HSE06 predicts that a (110)-oriented film of GaZn2Au (roughly 7 Å in thickness, outermost Au sites occupied by Hf) has a theoretical E_gap of 0.00 eV.
r2SCAN predicts that AlMo4Nb5 in P4/mmm has a theoretical E_gap of 0.00 eV.
HISS predicts that the (100) surface of β-PtO2 in Pnnm (13.4 Å film) has a theoretical E_gap of 1.02 eV. When PtO2 (P-3m1) is measured, the band gap is 1.3 eV (film, optical).
HISS predicts that the (1 0 0) facet of Al2Ga2Mg in I4/mmm (4.1 Å thick film) has a theoretical E_gap of 0.00 eV.
HSE06 gives the (100) surface of Rb2GeClBr3 in Immm (10.3 Å film) a theoretical E_gap of 2.21 eV.
HISS gives the (1 0 0) facet of Sc2Se3 in P21/m (13.0 Å thick film) a theoretical E_gap of 2.06 eV. Experimentally, bulk Sc2Se3 (Fddd) has a band gap of 2.13 eV.
OFR2 gives Ru2LiNaO4 in Fdd2 a theoretical E_gap of 0.00 eV.
HSE06 gives the (101) surface of Ca3Pd2 in P4/mbm (14.5 Å film) a theoretical E_gap of 0.00 eV.
WC gives a (100)-oriented film of AgLaAsF (thickness ≈ 8 Å, indices referred to the ordered cell, Br substituted for the outermost F) a theoretical E_gap of 0.00 eV.
BEEF-vdW predicts that the (11-20) facet of AlGa3P2Sb2 in R3m (6.1 Å thick film) has a theoretical E_gap of 0.27 eV.
r2SCAN gives the (010) surface of Ba6PN2 in C2/m (8.2 Å film) a theoretical E_gap of 0.00 eV.
HSE06 gives BaCa2La3Ge3Sn3 in C2 a theoretical E_gap of 0.00 eV.
BEEF-vdW gives RuPtCuAl in Pmmm a theoretical E_gap of 0.00 eV.
HSE06 predicts that the (11-20) facet of AlCu6Y2 in P-3m1 (10.7 Å thick film) has a theoretical E_gap of 0.00 eV.
LDA gives a two-dimensional crystal of SnTiZrS6 in R3 (2 monolayers) (remark: doubtful: the cells may differ in a second way, such as a distortion that only some of them made, so their differences needn't come from the stated change) a theoretical E_gap of 0.43 eV.
r2SCAN predicts that TaTi3Nb10Pd2 in Pmmm has a theoretical E_gap of 0.00 eV.
HSE06 gives the (1 1 1) facet of Rh3Pu in Pm-3m (6.8 Å thick film) a theoretical E_gap of 0.00 eV. Measurements on bulk Rh3Pu (AuCu3 type, Pm-3m) find a band gap of 0 eV (metallic, no gap).
HSE06+D3(BJ) gives a two-dimensional crystal of ThSe2Cl2 in C2/m (2 monolayers) a theoretical E_gap of 2.40 eV.
HISS gives the (11-20) facet of Sn3TiSr in P63/mmc (10.4 Å thick film) a theoretical E_gap of 0.00 eV.
HSE06 gives the (1 0 1) facet of TaZrC2 in P4/nmm (9.1 Å thick film) a theoretical E_gap of 0.00 eV.
HSE06 predicts that the (1 1 0) facet of W3V2Ta in P4/mmm (8.8 Å thick film) has a theoretical E_gap of 0.00 eV.
HSE06 predicts that a (100)-oriented film of Zn2LaMg2 (thickness ≈ 9 Å, indices referred to the ordered cell, Y substituted for the outermost La) has a theoretical E_gap of 0.00 eV.
r2SCAN predicts that NbMnAs in P-62m (remark: not the ground state) has a theoretical E_gap of 0.00 eV.
HSE06 gives GaZnAgSe3 in P1 a theoretical E_gap of 1.08 eV.